| crystal | symmetry | system | lab value | theory | remark | result |
|---|---|---|---|---|---|---|
| Fe2PtNi | Cmmm, no. 65 | neutral missing Pt atom (VPt), 32-site supercell | - | r2SCAN | - | average outward displacement of the defect's nearest neighbors -0.055 angstrom; maximum host-atom displacement 0.101 angstrom |
| ScNbO4 | Pc, no. 7 | - | - | r2SCAN | doubtful: it includes the strain energy of another functional's geometry | E_f -3.27 eV atom⁻¹ |
| BiSb3Te6 | Cm, no. 8 | two-dimensional crystal, 2-layer stack | - | SevenNet-l3i5+D3(BJ) (machine-learned potential) | - | cleaving energy 0.45 J m⁻² |
| AlSb | - | (110) facet, slab thickness = 13.1 Å | ionisation energy = 5.22 eV (single crystal, (110) face, 2e+17 carriers per cm³, 300 K, p-type, photoemission threshold) | HSEsol | - | ionization energy 5.33 eV |
| CdZn5S6 | P3m1 | neutral Zn vacancy (site 3 of 5), 36-atom cell | - | r2SCAN+D3(BJ) | doubtful: the moment doesn't fit the electron count, so bands are partly filled on this k-mesh | cell spin magnetic moment 0.875 μ_B; largest on-site spin moment 0.094 μ_B |
| In3NPSb | P3m1, no. 156 | - | - | PET-OMAD-S (machine-learned potential) | without LO-TO splitting | highest optical phonon frequency at Γ 507 cm-1 |
| In2SeS | Cm, no. 8 | two-dimensional crystal, 1-layer slab | - | PBE+D3(BJ) | - | ionization energy 6.17 eV |
| GaAl3Sb4 | R3m, no. 160 | (11-20) facet, slab thickness = 4.4 Å | - | HSE06 | - | conduction band minimum below the vacuum level 3.53 eV |
| TiW | Cmmm, no. 65 | (100) facet, slab thickness = 9.4 Å | - | PBE | - | near-Fermi-level density of states (DOS, window half-width ≈ 0.2 eV) 1.375 states/eV per atom |
| Pt4GeSi3 | Pmn21, no. 31 | neutral missing Ge atom (VGe), pure-element reservoirs, 32-atom supercell | - | LDA | doubtful: it includes the strain energy of another functional's geometry | energy of formation 1.01 eV |
| SnSiGe2 | R3m, no. 160 | (11-20) facet, 6.3 Å film with H-terminated surfaces | - | LAK | doubtful: it includes the strain energy of another functional's geometry | surface energy γ relative to the bulk crystal and gas-phase H2 0.149 J m⁻² |
| rhombohedral WS2 | - | As replacing S (AsS) (site 1 of 2), 1 in every 24 substituted | - | r2SCAN+D3(BJ) | - | substitution energy 2.12 eV |
| alpha-PbO2-type GeO2 | - | - | GeO2 (P42/mnm): volume = 9.26 Å³/atom (diffraction) | r2SCAN | - | volume 9.2 A^3/atom |
| Ge2SnN4 | R3m | - | - | PBE | doubtful | hole conductivity effective mass (directional harmonic mean) 0.885 m_0 |
| Ga2SeS | P3m1 | - | - | HSE06@PBE | - | theoretical lowest direct bandgap 1.879 eV |
| TaNbB2 | Amm2, no. 38 | (010) facet, slab thickness = 6.5 Å | - | PBEsol | - | E_vac − EF 4.24 eV |
| Al2GaB3P6 | Cm, no. 8 | - | - | PBE | - | hole conductivity effective mass (directional harmonic mean) 0.321 m_0; G_VRH 73.34 GPa; E_VRH 177.6 GPa; maximum phonon frequency at Γ (simulation cell) 701.7 cm-1; energy relative to the composition-weighted average of GaBP2 and AlBP2 in their R3m forms 0.376 meV per atom; VRH Poisson's ratio 0.211 |
| AlBN2 | P3m1 | (11-20) surface, 5.7 Å film | - | HSE06 | - | theoretical band gap 3.50 eV |
| CdZn2O3 | Cmc21, no. 36 | neutral missing Cd atom (VCd), 24-site supercell | - | r2SCAN | - | cell spin magnetic moment 1.921 μ_B; largest on-site spin moment 0.483 μ_B |
| MoP | P3m1, no. 156 | neutral B interstitial (B_{i}), 36-site supercell | - | PBE | - | near-Fermi-level density of states (DOS, window half-width ≈ 0.4 eV) 0.362 states/eV per atom |
| CoCuAl | F-43m, no. 216 | (110) facet, slab thickness = 3.9 Å | - | PBEsol | - | surface energy σ 1.43 J m⁻² |
| 9R-ZnS | - | Ga replacing Zn (GaZn) (site 2 of 3), doped with 8.33% gallium | undoped ZnS (phase not stated): band gap = 3.6 eV (bulk) | HSE06 | - | theoretical largest energy gap near the Fermi level 2.217 eV; theoretical E_LUMO − E_HOMO 0.000 eV |
| CdHgS2 | P3m1 | (11-20) surface, 6.2 Å film | - | HSE06@PBE | - | ionization energy 6.54 eV |
| double perovskite Ca2ZnWO6 | - | - | - | LDA | - | volume 11.2 A^3/atom |
| WMoSi4 | Cmmm, no. 65 | - | - | r2SCAN | - | volume 13.4 A^3/atom |
| MgZn3O4 | I-42m, no. 121 | neutral missing Zn atom (VZn) (site 2 of 2), 32-site supercell | - | PBEsol+D3 | - | cell spin magnetic moment 2 μ_B; largest on-site spin moment 0.409 μ_B |
| Y2ScInN4 | I4/mmm, no. 139 | neutral Y interstitial (Y_{i}), pure-element reservoirs, 32-atom supercell | - | PBE | - | energy of formation 7.06 eV |
| Sn2HfGeN4 | Cm, no. 8 | Sb replacing Ge (SbGe), 1 in every 4 substituted | - | SevenNet-l3i5 (machine-learned potential) | - | substitution energy 1.85 eV |
| alpha-PtO2 | P-3m1, no. 164 | two-dimensional crystal, 2-layer stack | PtO2 (P-3m1): band gap = 1.3 eV (film, optical) | HSE06@PBE | - | theoretical band gap 3.00 eV |
| Sr2HfZrN4 | C2/m, no. 12 | - | - | PET-OMAD-S (machine-learned potential) | - | lowest ω_opt(Γ) (< 0 if imaginary) 84.08 cm-1 |
| Li2TiSiO5 | P4/nmm, no. 129 | neutral missing Si atom (VSi), 36-site supercell | - | PBEsol | - | average outward displacement of the defect's nearest neighbors -0.211 angstrom; maximum host-atom displacement 0.394 angstrom |
| Mg6SiSnGe | Imm2, no. 44 | - | - | PBEsol | - | theoretical band gap 0.00 eV |